Simulation summary

Task: estimate the HSE06@PBE result for LiI [Fm3̄m] (-1% (001) biaxial strain).
Answer: calculated minimum direct energy gap 5.494 eV
In experiments on unstrained LiI (Fm-3m), the band gap is 5.9 eV.

Task: estimate the GGA-PBEsol result for Co₂HfSi₂ [I4/mmm] (-0.8% (001) biaxial strain).
Answer: a 3.669 angstrom, lattice parameter c 9.612 angstrom, density 9.049 g cm⁻³, average nearest-neighbour interatomic distance 2.341 angstrom, minimum first-shell coordination distance d_min of Hf 2.841 angstrom and maximum first-shell Hf–neighbour separation r_max 3.023 angstrom

Task: estimate the PET-OMat-S (machine-learned potential) result for TiMo₆Al [Pm3̄].
Answer: cell volume per atom 15.7 Å3/atom

Task: estimate the LDA result for wurtzite GaAs [P6₃mc].
Answer: B_0 74 GPa
Experimentally, GaAs (F-43m) has a bulk modulus of 75.3 GPa (298 K, adiabatic).

Q: What does optB88-vdW give for GaP [P6₃/mmc]?
A: The c33 is 22.50 GPa, the c44 is 4.41 GPa and the ν (Hill average) is 0.286.
When GaP (F-43m) is measured, the Poisson's ratio is 0.31 (single crystal).

Task: estimate the GGA-PBEsol result for a two-dimensional structure of SnBiSbTe₄ (strained -1.5% along both in-plane axes).
Answer: average nearest-neighbour interatomic distance 3.045 angstrom, geometric thickness (center to center of the outermost atoms) 11.27 angstrom, minimum first-shell coordination distance d_min of Bi 3.023 angstrom and maximum first-shell Bi–neighbour separation r_max 3.228 angstrom

Task: estimate the PET-OMat-S (machine-learned potential) result for HfZr₅N₆ [P6̄m2].
Answer: E_form -1.77 eV per atom

Task: estimate the MACE-MPA-0 (machine-learned potential) result for Rb₂TaNbO₆ [Pm] (remark: doubtful: it relaxed to a cell whose proportions differ from the given one's by over 8%).
Answer: E_form -2.62 eV per atom

Q: What does r²SCAN give for Ba₃ZrSn₂O₉ [P4/mmm]?
A: The harmonic mean of the directional hole effective masses is 1.822 m_0.

Task: estimate the AM05 result for TiCrCSi [R3m] (remark: doubtful: it includes the strain energy of another functional's geometry).
Answer: E_form -0.44 eV per atom

Q: What does HSE06 give for W₂S₃Te [P3m1] (uniaxial [11̄00] strain of -2.4%)?
A: The calculated band-gap energy is 1.05 eV.

Q: What does LDA give for AlB₃N₃As [P3m1] (at a pressure of 2 GPa)?
A: The DOS near E_F (about ±0.2 eV) is 0.222 states/eV per atom.

Q: What does GFN1-xTB (tight binding) give for ZrTi4N5 [C2/m] (-3% uniaxial strain along [010])?
A: The cell volume per atom is 9.2 Å3/atom.

Q: What does r²SCAN give for Ti2CSn MAX phase [P63/mmc] (+6.75% shear strain between [0001] and [1-100])?
A: The average nearest-neighbour interatomic distance is 2.304 angstrom, the minimum first-shell coordination distance d_min of Sn is 2.850 angstrom and the maximum first-shell Sn–neighbour separation r_max is 3.171 angstrom.

Task: estimate the GFN1-xTB (tight binding) result for 2H-WSe2 [P63/mmc] (remark: without LO-TO splitting).
Answer: highest Γ-point phonon frequency 311 cm⁻¹
When WSe2 (P63/mmc) is measured, the highest zone-centre phonon is 310 cm⁻¹ (resonant Raman scattering).

Task: estimate the GGA-PBE result for Ir₂Pd [I4/mmm] (uniaxial [001] strain of -1.5%).
Answer: lowest zone-centre optic mode frequency (negative when imaginary) 124.8 cm⁻¹

Task: estimate the PW91 result for MgZn3Cd2O6 [Cm].
Answer: cell volume per atom 13.7 Å3/atom

Task: estimate the GGA-PBE result for w-AlN.
Answer: cell volume per atom 10.7 Å3/atom
When it is measured, the volume is 10.43 Å³/atom (diffraction).

Q: What does PET-OMat-S (machine-learned potential) give for PdNiGeSi [Pmc2₁] (uniaxial [100] strain of -1.2%)?
A: The cell volume per atom is 14.3 Å3/atom.

Task: estimate the SCAN result for Ru3Co2NiCu2 [C222].
Answer: magnetization M 0.60 μB per atom

Q: What does GGA-PBE give for Cd₂HgS₂Se [P3m1]?
A: The cell volume per atom is 27.6 Å3/atom.

Q: What does GGA-PBE give for Na₂SO [P31m] ((0001) plane strained biaxially by +2%, remaining dimensions unchanged)?
A: The average nearest-neighbour interatomic distance is 2.062 angstrom, the minimum first-shell coordination distance d_min of Na is 2.296 angstrom and the maximum first-shell Na–neighbour separation r_max is 2.515 angstrom.

Q: What does rSCAN give for WMoN₂ [P3m1] (ordering with P3m1 symmetry, 6% of pairs unlike)?
A: The DOS near E_F (about ±0.4 eV) is 0.363 states/eV per atom.

Q: What does r²SCAN give for Heusler LiAg2Sn [Fm-3m]?
A: The density is 7.835 g cm⁻³, the average nearest-neighbour interatomic distance is 2.864 angstrom, the a is 6.615 angstrom and the average nearest-neighbor distance at the 8-coordinate Ag site is 2.864 angstrom.
Measurements on it find a = 6.592 Å (X-ray diffraction).

Q: What does GGA-PBEsol give for Hg2BrI [I4mm] (+2% biaxial strain in the (110) plane)?
A: The electron effective mass is 0.28 m_0.

Task: estimate the SevenNet-l3i5 (machine-learned potential) result for Ag₃Cu₉Sn₄ [Pm] (remark: without LO-TO splitting).
Answer: highest Γ-point phonon frequency 190 cm⁻¹

Task: estimate the MACE-MPA-0 (machine-learned potential) result for Co₂NiSn [F4̄3m] (remark: without LO-TO splitting).
Answer: highest Γ-point phonon frequency 202 cm⁻¹

Task: estimate the PBE+D3(BJ) result for ScVAs₂Br₂ [Pm] (uniaxial [010] strain of +1%).
Answer: cell volume per atom 22.9 Å3/atom

Task: estimate the MACE-MPA-0 (machine-learned potential) result for TaFe₂ [Fd3̄m] (remark: without LO-TO splitting).
Answer: highest Γ-point phonon frequency 308 cm⁻¹

Q: What does GGA-PBEsol give for Pt [Fm-3m]?
A: The cell volume per atom is 15.0 Å3/atom.
In the lab, it shows a volume of 15.09 Å³/atom (diffraction).

Task: estimate the GGA-PBE result for Sr2ZrRuO6 [I4/m] (+1.5% uniaxial strain along [100], other dimensions held).
Answer: DOS near E_F (about ±0.2 eV) 0.276 states/eV per atom, spin polarization near the Fermi level -99.14 %, largest atomic spin magnetic moment 1.096 μ_B, energy relative to the unstrained structure 2.114 meV atom⁻¹ and uniaxial tensile stress (negative in compression) 3.511 GPa

Task: estimate the LAK result for Mn₂Sb [P4/nmm] (AFM, alternating (110) planes).
Answer: DOS near E_F (about ±0.2 eV) 0.403 states/eV per atom, spin polarization near the Fermi level 66.82 % and largest atomic spin magnetic moment 3.841 μ_B
In the lab, Mn2Sb (Cu2Sb type, P4/nmm) shows an ordered moment of 3.87 μB (for Mn, Mn II site).